DFT results

Crystal	Symmetry	Case	Functional	Result	observed
monoclinic Zr<sub>3</sub>Nb<sub>3</sub>O<sub>3</sub>N<sub>7</sub>	Cm, monoclinic	-	SCAN	E<sub>form</sub> -1.99 eV/atom	-
monoclinic niobium tin telluride (Nb<sub>5</sub>Sn<sub>2</sub>Te<sub>2</sub>)	C2/m, monoclinic	(10-1) surface	r²SCAN+rVV10	work function Φ 4.01 eV	-
orthorhombic AgCd<sub>3</sub> intermetallic	Pmmn, orthorhombic	-	r²SCAN	rms group velocity of electrons at the Fermi energy 14.49 10⁵ m/s; plasma frequency ω<sub>p</sub> along a 8.04 eV; b-axis plasma frequency 8.28 eV; plasma frequency ω<sub>p</sub> along c 7.83 eV	-
tetragonal Cu<sub>2</sub>AlBSe<sub>4</sub>	I-4, tetragonal	-	r²SCAN	rigidity modulus 40 GPa; Young's modulus E 104 GPa	-
Ra3Sn	Pnma	(111) surface	r²SCAN	work function Φ 2.22 eV	-
monoclinic Cu<sub>2</sub>SiTe<sub>3</sub>	Cc, monoclinic	temperature: 900, bands: hse06, carriers: holes, doping: 19	strained cells' levels (r²SCAN, without spin-orbit coupling)	hole deformation potential 2.3 eV	-
triclinic Ca<sub>7</sub>Ge<sub>4</sub>Cl<sub>28</sub>	P-1, triclinic	-	r²SCAN+rVV10	calculated bandgap energy 4.13 eV	-
rhombohedral BaMg<sub>6</sub>Si<sub>2</sub>As<sub>2</sub>	R-3m, rhombohedral	-	r²SCAN	mean atomic volume 23.8 Å³ per atom	-
rhombohedral strontium indium tin oxide (SrIn<sub>2</sub>SnO<sub>6</sub>)	R3, rhombohedral	-	HSE06	mean atomic volume 13.2 Å³ per atom	-
trigonal PoSe<sub>3</sub>	P-3m1, trigonal	-	optB86b-vdW	exfoliation energy per unit area 24.5 meV/Å^2	-
orthorhombic manganese platinum germanide (MnPtGe)	Pnma, orthorhombic	-	r²SCAN	rigidity modulus 36 GPa; Young's modulus E 99 GPa	-
rock-salt TiN	-	-	r²SCAN	minimum over directions of the phonon-limited resistivity ρ at 300 K (r2SCAN, with SOC correction if any) 16.48 μΩ-cm	-
AgO	P42/mmc	-	HSE06	E<sub>form</sub> 0.19 eV/atom	AgO (P21/c): formation enthalpy -12 kJ/mol (at 298 K)
hexagonal Cs<sub>2</sub>Ge<sub>4</sub>O<sub>9</sub>	P6<sub>3</sub>/m, hexagonal	-	r²SCANh	calculated smallest valence-to-conduction band separation at the same k-point 4.69 eV; theoretical density 5.22 g/cm3; ΔE vs. competing phases -9 meV atom⁻¹	-
Y6Al2N	Fm-3m	(100) surface	r²SCAN	surface energy per unit area 1.06 J m-2	-
rhombohedral MnBe<sub>6</sub>C<sub>2</sub>N<sub>2</sub>	R-3m, rhombohedral	-	r²SCAN	E<sub>form</sub> -0.54 eV/atom	-